First-principles data

With bond-order (force field), we obtain for Cd4SeTe3 (P3m1, #156) (under biaxial strain of -2% in the (0001) plane) a lowest optical phonon frequency at Γ (imaginary shown as negative) of 33.11 1/cm.

With RPBE, we obtain for AsBaLi (P-6m2, #187) (under biaxial strain of +1.2% in the (0001) plane) a lowest optical phonon frequency at Γ (imaginary shown as negative) of 74.69 1/cm.

With DFT-LDA, we obtain for CuAu-ordered Ga2AsSb (P-4m2) (-2.4% biaxial strain in the (001) plane) a lowest optical phonon frequency at Γ (imaginary shown as negative) of 60.54 1/cm.

With MACE-MPA-0 (machine-learned potential), we obtain for Ir4Li2ScTa (R-3m, #166) a lowest optical phonon frequency at Γ (imaginary shown as negative) of 73.66 1/cm.

With DFT (r2SCAN), we obtain for ThO2 (Fm-3m) (-1% biaxial strain in the (001) plane) a lowest optical phonon frequency at Γ (imaginary shown as negative) of 280.2 1/cm, a mean clamped-ion dielectric constant of 4.519, a zero-frequency electronic refractive index (directional average) of 2.126 and a birefringence (ne − no) of 0.017. Measurements on unstrained ThO2 (Fm-3m) find an electronic permittivity of 4.7 (295 K, infrared ellipsometry) and a refractive index of 2.105 (at 589.3 nm, quoted from Ellis and Lindstrom).

With MACE-MPA-0 (machine-learned potential), we obtain for In3LuO6 (Cm, #8) a lowest optical phonon frequency at Γ (imaginary shown as negative) of 22.00 1/cm.

With PBE+D3(BJ), we obtain for Cl2Zn (R-3m, #166) a lowest optical phonon frequency at Γ (imaginary shown as negative) of 119.6 1/cm, a mean clamped-ion dielectric constant of 3.561, a zero-frequency electronic refractive index (directional average) of 1.887 and a birefringence (ne − no) of -0.192. Measurements on Cl2Zn (α, I-42d) find a refractive index of 1.687 (at 589 nm, lower of two principal indices).

With MACE-MPA-0 (machine-learned potential), we obtain for NiPtAu2 (P-6m2) a lowest optical phonon frequency at Γ (imaginary shown as negative) of 29.51 1/cm.

Calculations on CuPt-ordered GaInSb2 (R3m, #160) with DFT-LDA yield a lowest optical phonon frequency at Γ (imaginary shown as negative) of 34.98 1/cm.

With rVV10, we obtain for Au5HI4 (I4/mmm) a lowest optical phonon frequency at Γ (imaginary shown as negative) of -648.0 1/cm.

Calculations on SiC (R-3m) (-1.6% uniaxial strain along [11-20]) with GFN1-xTB (tight binding) yield a lowest optical phonon frequency at Γ (imaginary shown as negative) of 202.2 1/cm.

Calculations on Ag3Cl2Br (I4/mmm) with DFT (PBE) yield a lowest optical phonon frequency at Γ (imaginary shown as negative) of 12.45 1/cm.

With DFT (PBEsol), we obtain for FePdPt2 (P4/mmm, #123) (using the FePt2Ni cell parameters) a lowest optical phonon frequency at Γ (imaginary shown as negative) of 136.7 1/cm.

Calculations on Al2Mo (I4/mmm, #139) with PET-OMat-S (machine-learned potential) yield a lowest optical phonon frequency at Γ (imaginary shown as negative) of 241.9 1/cm.

Calculations on N4Sc3Ti (Pm-3m, #221) with DFT (PBE) yield a lowest optical phonon frequency at Γ (imaginary shown as negative) of 228.7 1/cm.

With Tersoff (force field), we obtain for 4H-Ge (under biaxial strain of +2.25% in the (0001) plane) a lowest optical phonon frequency at Γ (imaginary shown as negative) of 72.06 1/cm.

Calculations on Cu2La (P6/mmm, #191) (at 3 GPa) with DFT (PBEsol) yield a lowest optical phonon frequency at Γ (imaginary shown as negative) of 141.1 1/cm.

Calculations on Ba2N2Zn (I4/mmm, #139) (under biaxial strain of -2% in the (100) plane) with DFT (PBEsol) yield a lowest optical phonon frequency at Γ (imaginary shown as negative) of 58.43 1/cm.

With rev-vdW-DF2, we obtain for MoS2Se2Ta (P-6m2, #187) (under biaxial strain of +2.4% in the (0001) plane) a lowest optical phonon frequency at Γ (imaginary shown as negative) of 13.92 1/cm.

Calculations on Al4As2PSb (Pmm2, #25) ([100] axis strained uniaxially by +0.8%) with DFT (PBEsol) yield a lowest optical phonon frequency at Γ (imaginary shown as negative) of 65.55 1/cm.

Calculations on Al2GeSiO7 (Cm) with SevenNet-0+D3(BJ) (machine-learned potential) yield a lowest optical phonon frequency at Γ (imaginary shown as negative) of -37.59 1/cm.

Calculations on a two-dimensional (2D) nanosheet of CoNbTe2 (-1% equibiaxial in-plane strain) with MACE-MPA-0 (machine-learned potential) yield a lowest optical phonon frequency at Γ (imaginary shown as negative) of 18.82 1/cm.

With PET-OMat-S (machine-learned potential), we obtain for CGeMoSn (Pmm2, #25) a lowest optical phonon frequency at Γ (imaginary shown as negative) of 59.59 1/cm.

With PET-OMAD-S (machine-learned potential), we obtain for BiLi2Mg (P4/mmm, #123) a lowest optical phonon frequency at Γ (imaginary shown as negative) of 115.5 1/cm.